formula; symmetry; system; measured; theory; cell volume per atom [Å³ per atom]
CaPtP; P6₃/mmc, No. 194; -; -; r²SCAN+SOC; 19.9
La2InCd; P4/mmm; -; -; PET-OMat-S (machine-learned potential); 30.9
ordered Sn₀.₂₅Ge₀.₇₅O; P1, No. 1; +1.5% biaxial strain in the (001) plane; -; r²SCAN+rVV10; 16.8
PtN₂O₂; R3̄m, No. 166; +4.5% biaxial strain in the (0001) plane; -; BEEF-vdW; 16.0
MgV₂O₆; C2/m, No. 12; -1.6% biaxial strain in the (010) plane; unstrained MgV2O6 (C2/m): volume = 11.28 Å³/atom (diffraction); PET-OMat-S (machine-learned potential); 13.5
ordered Si₀.₄₃₇₅Ge₀.₅₆₂₅; P3m1, No. 156; -; -; r²SCAN+SOC; 21.5
FrRbAg₂Te₂; P3̄m1, No. 164; -; -; GGA-PBEsol; 35.2
HfTe; I4₁md, No. 109; -; -; HSE; 23.0
AgHg2GaTe4; I-42m; +1.2% biaxial strain in the (001) plane; -; HSE; 33.4
MgZn₂S₃; Imm2, No. 44; -; -; GGA-PBEsol; 20.3
Ba₂Zn₃Ag; R3̄m, No. 166; -; -; r²SCAN; 25.3
Mo2RhCu; Pmmm; -; -; r²SCAN; 14.0
In2Ga4NP4As; P1; -; -; GGA-PBEsol; 20.3
NbWMo₂Si₈; P4/mmm, No. 123; -; -; r²SCAN+SOC; 13.7
Ag₂InO₄; I4₁/a, No. 88; -; -; r²SCAN; 12.0
Ta2Pb; I4/mmm; -1.2% biaxial strain in the (110) plane; -; HSE; 19.3